{"formula": "tetragonal TlSe", "sg": "I4/mcm", "xc": "vdW-DF-cx", "cell parameter a [angstrom]": 7.942, "lattice parameter c [angstrom]": 7.009, "experiment": "a = 8.02, c = 7 Å (tetragonal, single crystal, X-ray diffraction)"}
{"formula": "BiTeCl", "sg": "P63mc", "xc": "LAK", "cell volume per atom [Å³/atom]": 36}
{"formula": "scandium aluminate perovskite", "xc": "r2SCAN meta-GGA", "heat of formation [eV per atom]": -3.6}
{"formula": "cubic scandium oxide", "xc": "DFT-LDA", "high-frequency dielectric constant": 4.67, "experiment": "electronic permittivity 4 (square of refractive index)"}
{"formula": "rock-salt RbF", "sg": "Fm-3m", "xc": "rev-vdW-DF2", "G_iso [GPa]": 14.8, "polycrystalline elastic modulus E [GPa]": 38.0, "isotropic Poisson ratio ν": 0.281, "elastic constant C11 [GPa]": 63.6, "elastic constant C12 [GPa]": 11.6, "elastic constant C13 [GPa]": 11.6, "experiment": "shear modulus 12.84 GPa (NaCl structure, polycrystal, 298 K, Voigt-Reuss-Hill average of single-crystal constants, from single-crystal elastic constants), Young's modulus 33.35 GPa (NaCl structure, polycrystal, 298 K, Voigt-Reuss-Hill average of single-crystal constants, from single-crystal elastic constants), Poisson's ratio 0.303 (rock salt, single crystal, 300 K, Hill average from single-crystal constants, ultrasonic pulse), C11 55.2 GPa (NaCl type, single crystal, 298 K), C12 12.55 GPa (NaCl structure, single crystal, adiabatic, extrapolated to 0 K)"}
{"formula": "sillenite Bi12TiO20", "xc": "rVV10", "calculated E_g (direct) [eV]": 2.55}
{"formula": "triiron phosphide", "sg": "I-4, #82", "xc": "r²SCAN+D3", "local spin moment on Fe [μB]": 2.63, "experiment": "ordered moment 1.25 μB (Fe3P type, for Fe, Fe(III) site, neutron diffraction)"}
{"formula": "chalcanthite (CuSO4·5H2O)", "xc": "r2SCAN meta-GGA", "total magnetic moment per atom [μB/atom]": 0.0}
{"formula": "rhombohedral perovskite lanthanum aluminate", "xc": "RPBE", "cell volume per atom [Å³/atom]": 11, "experiment": "volume 10.85 Å³/atom (diffraction)"}
{"formula": "AuIn2", "sg": "Fm-3m, #225", "xc": "B3LYP", "heat of formation [eV per atom]": -0.3, "experiment": "formation enthalpy -18 kcal/mol (298.15 K)"}
{"formula": "CsSc(SeO3)2", "sg": "Pnma, #62", "xc": "HSE06+D3", "calculated band gap E_g [eV]": 5.9, "experiment": "optical gap 5.2 eV (298 K, UV-vis diffuse reflectance)"}
{"formula": "NbIr", "sg": "P4/mmm", "xc": "PBE+D3", "elastic constant C33 [GPa]": 470, "elastic constant C44 [GPa]": 150, "elastic constant C66 [GPa]": 53.9}
{"formula": "iridium disulfide", "sg": "Pnma, #62", "xc": "rev-vdW-DF2", "heat of formation [eV per atom]": -0.5, "experiment": "formation enthalpy -138 kJ/mol"}
{"formula": "Be4Si2O7(OH)2", "sg": "Cmc21", "xc": "BEEF-vdW", "cell parameter a [angstrom]": 8.823, "unit-cell edge length b [angstrom]": 15.489, "lattice parameter c [angstrom]": 4.632, "experiment": "a = 8.713, b = 15.268, c = 4.568 Å (diffraction, on the paper's own axes)"}
{"formula": "cesium silver bismuth chloride double perovskite", "sg": "Fm-3m, #225", "case": "after r2SCAN+rVV10 structural relaxation", "xc": "GLLB-SC", "calculated E_g (direct) [eV]": 4.20}
{"formula": "Pd2TiIn", "sg": "Fm-3m, #225", "xc": "HSE06 hybrid DFT", "local spin moment on Ti [μB]": 0.65}